With WC, we obtain for ScYN2(110) (space group P4/mmm, no. 123) (slab thickness = 14.2 Å) (remark: doubtful: it includes the strain energy of another functional's geometry) a γ_surf of 1.13 J m-2.
With LDA, we obtain for a 2D sheet of Sn2GeSe6 (space group P-31m, no. 162) (2 ML) a calculated minimum direct energy gap of 0.435 eV.
Calculations on Sn_{Mg} in AuAg3Mg4 (space group Im-3m, no. 229) (1 in every 16 substituted) with r²SCAN yield a unit-cell edge length a of 6.605 Å, an average bond length at the dopant site (8 nearest neighbors) of 2.923 Å and a relative change in mean atomic volume of 1.052 %.
With r²SCAN, we obtain for Zn_{Te}^× in Cd2ZnSe2Te (space group P3m1, no. 156) (24-atom simulation cell) a calculated largest gap near EF of 0.912 eV and a calculated occupied-unoccupied gap of 0.000 eV.
With HSE06@PBE, we obtain for Mg3Hg3Se5S (space group P31m, no. 157) a calculated Eg of 1.22 eV.
With PBEsol, we obtain for Bi2SnZn(11-20) (space group R3m, no. 160) (slab thickness = 6.9 Å) a mean nearest-neighbour distance of 2.780 Å, a film thickness measured between the outermost atomic centers of 5.166 Å and a separation of the closest pair of atoms of 2.688 Å.
Calculations on PtPdSi2(100) (space group Pmn21, no. 31) (slab thickness = 7.2 Å) with revPBE (remark: doubtful: it includes the strain energy of another functional's geometry) yield a γ_surf of 1.35 J m-2.
Calculations on TiTaCAl(11-20) (space group R3m, no. 160) (slab thickness = 7.7 Å) with PET-MAD-S 1.6 (machine-learned potential) yield a γ_surf of 2.82 J m-2.
Calculations on Y_{Zr} in rock-salt ZrC (1 in every 16 substituted) with LDA yield an electronic density of states near the Fermi level (within about 0.4 eV) of 0.167 states/eV per atom.
With LDA, we obtain for chalcopyrite InCuS2(110) (space group I-42d, no. 122) (slab thickness = 7.8 Å) a calculated Eg of 0.68 eV. When bulk InCuS2 (chalcopyrite, I-42d) is measured, the band gap is 1.5 eV.
Calculations on v_{N}^× (next to 4 W) in WTaN2 (space group P3m1, no. 156) (32-atom supercell at +0.8% (0001) epitaxial strain) with PW91 yield an electronic density of states near the Fermi level (within about 0.4 eV) of 0.419 states/eV per atom.
With PBE, we obtain for F_{O} (next to 3 Ru) in IrRu3O8 (space group R-3, no. 148) (1 in every 16 substituted) a unit-cell edge length a of 6.955 Å, a lattice parameter c of 8.432 Å, an average bond length at the dopant site (3 nearest neighbors) of 2.103 Å and a relative change in mean atomic volume of 1.030 %.
Calculations on Ge5C3 (space group P-43m) with PBEsol yield a polycrystalline shear modulus in the Voigt-Reuss-Hill approximation of 95.76 GPa, a Young's modulus (Voigt–Reuss–Hill average) of 233.0 GPa, a highest Γ-point phonon frequency of the simulation cell of 607.8 cm-1, a ΔE_mix vs. Fd-3m C and Fd-3m Ge of 597.9 meV atom⁻¹, a νH of 0.217 and a Vickers hardness HV from an empirical formula of 14.46 GPa.
With PBE+D3(BJ), we obtain for a 2D sheet of SnVSe4 (space group P2/m, no. 10) (1 layer thick) a total magnetic moment per atom of 0.18 μ_B/atom.
With r²SCAN, we obtain for a 2D sheet of 1T-TiSe2 (space group P-3m1, no. 164) (3 ML) an electronic density of states near the Fermi level (within about 0.2 eV) of 0.224 states/eV per atom.
With optB88-vdW, we obtain for Nb3Ta (space group Fm-3m, no. 225) an electronic density of states near the Fermi level (within about 0.4 eV) of 1.404 states/eV per atom.
With r²SCAN, we obtain for P_{C} (next to 2 Hf and 4 Zr) in Zr4HfC2N3 (space group Cm, no. 8) (1 in every 6 substituted) an electronic density of states near the Fermi level (within about 0.4 eV) of 0.250 states/eV per atom.
Calculations on a (100) film of WIr (about 11 Å thick, with Ni for the outermost Ir) with PBEsol yield a WF of 4.76 eV.
With PBEsol, we obtain for GaInS2 (space group Pmn21, no. 31) an enthalpy of formation of -0.55 eV per atom.
Calculations on Cd4SeS3 (space group P-43m, no. 215) with PBEsol yield a directional harmonic mean hole mass ⟨1/mh*⟩⁻¹ of 0.225 m_e, a polycrystalline shear modulus in the Voigt-Reuss-Hill approximation of 16.84 GPa, a Young's modulus (Voigt–Reuss–Hill average) of 46.13 GPa, a mixing enthalpy with respect to F-43m CdSe and F-43m CdS of 4.478 meV atom⁻¹, a νH of 0.369 and a polycrystalline longitudinal elastic wave velocity vl of 4.010 km s⁻¹.
Calculations on BiSbI6 (space group R-3, no. 148) with PET-OMat-S+D3(BJ) (machine-learned potential) yield an enthalpy of formation of -0.73 eV per atom.
With PET-OMat-S (machine-learned potential), we obtain for Si5C3Sn2 (space group Cm) an enthalpy of formation of 0.29 eV per atom.
Calculations on the (11-20) surface of ScInN2 (space group R-3m) (6.5 Å film) with PBE yield a CBM depth below vacuum of 3.87 eV.
Calculations on monoclinic BiBaO3 (space group C2/m, no. 12) with r²SCAN yield a mean atomic volume of 16.6 Å³/atom. In the lab, it shows a volume of 16.35 Å³/atom (diffraction).
Calculations on Li_{i}^× in Ga4Se3S (space group P3m1, no. 156) (32-atom simulation cell) with PBE+D3(BJ) yield a largest displacement of a host atom of 0.158 Å.
With LDA, we obtain for SnSi3Ge4 (space group P-43m, no. 215) a polycrystalline shear modulus in the Voigt-Reuss-Hill approximation of 53.63 GPa, a Young's modulus (Voigt–Reuss–Hill average) of 130.5 GPa, a mixing enthalpy with respect to F-43m SiGe and F-43m SnGe of 32.83 meV atom⁻¹, a νH of 0.216, a Vickers hardness HV from an empirical formula of 8.098 GPa and a polycrystalline longitudinal elastic wave velocity vl of 5.651 km s⁻¹.
Calculations on As_{Ga}^× in Al2GaP2As (space group P3m1, no. 156) (24-atom simulation cell, with respect to the elemental phases) with PBEsol (remark: doubtful) yield a ΔEf of 2.05 eV.
With PBEsol, we obtain for PbCd(11-20) (space group P-6m2, no. 187) (slab thickness = 6.8 Å) (remark: doubtful) an electronic density of states near the Fermi level (within about 0.2 eV) of 0.348 states/eV per atom.
With PBE, we obtain for P_{Pb} in PbSn2Si5 (space group Cm, no. 8) (1 in every 4 substituted) an electronic density of states near the Fermi level (within about 0.4 eV) of 0.169 states/eV per atom.
Calculations on Sn4Pd4TiZr3 (space group P-43m, no. 215) with RPBE (remark: doubtful: it includes the strain energy of another functional's geometry) yield a mixing enthalpy with respect to F-43m TiPdSn and F-43m ZrPdSn of 7.382 meV atom⁻¹.
Calculations on GaIn2B3N3P3 (space group P31m, no. 157) with PET-MAD-S 1.6 (machine-learned potential) yield an enthalpy of formation of -0.35 eV per atom.
Calculations on Ta2O5(010) (space group Cmmm, no. 65) (slab thickness = 13.0 Å) with PBEsol yield a CBM depth below vacuum of 4.72 eV. In the lab, Ta2O5 (phase not stated) shows an electron affinity of 3.3 eV.